First-principles data

NaLaZr2O6 [R3, no. 146], -2.25% uniaxial strain along [1-100], other dimensions held by DFT (r2SCAN) => ΔE vs. the undeformed cell 6.211 meV per atom, tension-positive uniaxial stress -6.267 GPa
Al3NiS6 [R-3, no. 148] by PET-OMat-S (machine-learned potential) => bulk modulus K 61 GPa
Ir2Ga5 [C2/c, no. 15] by HSE03 => cell volume per atom 16.3 Å³ per atom
Cd5SnS5Te [P3m1, no. 156] by DFT (r2SCAN) => calculated minimum direct band gap 0.508 eV
Ba2Lu2O5 [P4/mmm, no. 123] by WC => enthalpy of formation -3.34 eV/atom
MnRu3Ga4 [P4/mmm, no. 123] by PET-OMat-S (machine-learned potential) (remark: without LO-TO splitting) => highest-frequency Γ mode without LO–TO splitting 219 cm-1
ψ-Au3In2 by PBEsol+D3 => N(E) within ~0.2 eV of E_F 0.268 states/eV per atom
Mn2AlB2 MAB phase, -2% uniaxial strain along [001] by DFT-PBEsol => calculated electronic band gap 0.00 eV [experiment: unstrained Mn2AlB2 (Cmmm): band gap 0 eV (metallic, no gap)]
InAl5As3Bi3 [P3m1, no. 156], on the lattice of InAl5As3Sb3 by DFT (r2SCAN) => bulk modulus K 65 GPa
NbMoRuIr5 [Pmm2, no. 25] by DFT (r2SCAN) => D_calc 17.77 g/cm³, average nearest-neighbor distance ⟨d_NN⟩ 2.712 Å, length of lattice vector a 3.870 Å, lattice constant b 3.896 Å, c 7.753 Å, mean distance d_avg of the 12 nearest atoms from the Nb site 2.761 Å
CClN [Pmmn, no. 59] by PET-OMat-S+D3(BJ) (machine-learned potential) => cell volume per atom 20.3 Å³ per atom [experiment: volume 21.63 Å³/atom (diffraction)]
CoS [P42/mmc, no. 131] by PBEsol+DMFT => highest long-lived on-site d-electron moment in the paramagnetic (PM) phase 0.576 μB, max. instantaneous d moment 1.490 μB, QP mass enhancement 2.163
La18Ir3CoNi2 [P-1, no. 2], at 6 GPa by DFT (r2SCAN) => cell volume per atom 27.5 Å³ per atom
Mn3Pt [P-4m2, no. 115], +4.5% biaxial strain in the (100) plane by MS-B86bl => magnetic moment per atom 0.00 Bohr magnetons per atom
BaSr3O3 [Imm2, no. 44], -0.5% biaxial strain in the (001) plane by hybrid DFT (HSE06) => cell volume per atom 27.6 Å³ per atom
C10H7N3 [P-1, no. 2], +1.2% biaxial strain in the (010) plane by rVV10 => calculated minimum direct band gap 2.153 eV
CoGa2O6 [Pnnm, no. 58], on the lattice of IrGa2O6 by DFT-PBEsol => N(E) within ~0.4 eV of E_F 0.516 states/eV per atom, DOS spin polarization near E_F -77.20 %, largest single-site spin moment (m_max) 1.126 μB
Pt4NiCuGa2 [P4/mmm, no. 123] by DFT-PBEsol => enthalpy of formation -0.42 eV/atom
K4CdCl6 [R-3c, no. 167], -3% biaxial strain in the (0001) plane by DFT (r2SCAN) => ΔE vs. the undeformed cell 7.554 meV per atom, average of the two in-plane principal stresses (tension taken as positive) -1.328 GPa
HfIr8 [I4/mmm, no. 139] by DFT (r2SCAN) => N(E) within ~0.2 eV of E_F 1.075 states/eV per atom
Cs2CdZnF6 [P4/mmm, no. 123], P4/mmm order with 33% unlike pairs by DFT-PBEsol => calculated electronic band gap 3.29 eV
Ag3C [P6322, no. 182] by hybrid DFT (HSE06) => N(E) within ~0.2 eV of E_F 0.487 states/eV per atom
UV2 [Fd-3m, no. 227], +3% uniaxial strain along [001] by DFT (r2SCAN) => N(E) within ~0.2 eV of E_F 1.845 states/eV per atom, ΔE vs. the undeformed cell 7.229 meV per atom, tension-positive uniaxial stress 4.791 GPa
RuO4 [C2/c, no. 15] by DSH => calculated electronic band gap 5.71 eV
Li7Ag2 [P-31m, no. 162] by hybrid DFT (HSE06) => N(E) within ~0.2 eV of E_F 0.315 states/eV per atom, G_VRH 8.61 GPa, Hill Young's modulus E_H 22.94 GPa, elastic stiffness constant C11 40.26 GPa, elastic stiffness constant C12 19.76 GPa, elastic stiffness constant C13 10.42 GPa
C6HF5O [Cc] by r2SCAN+D3(BJ)-ATM (remark: doubtful) => hole effective mass (harmonic mean over directions) 6.951 m_0
Lu2ScAlO6 [C2/m, no. 12] by WC => calculated electronic band gap 3.80 eV
C4H3N3 [Pc, no. 7], at 1.5 GPa by rVV10 => cell volume per atom 9.5 Å³ per atom [experiment: C4H3N3 (Pc) at ambient pressure: volume 10.74 Å³/atom (158 K, diffraction)]
NiCu9 [Cm], -3% uniaxial strain along [001] by MEAM (force field) => cell volume per atom 11.6 Å³ per atom
RuCu3Al6 [P3m1, no. 156] by hybrid DFT (HSE06) => cell volume per atom 15.0 Å³ per atom
HfSHCl [R3m] by rVV10 => frequency of the lowest Γ-point optical mode (negative values denote imaginary frequencies) 166.7 cm-1
Hf2CSb [P63/mmc, no. 194] by optPBE-vdW => calculated electronic band gap 0.00 eV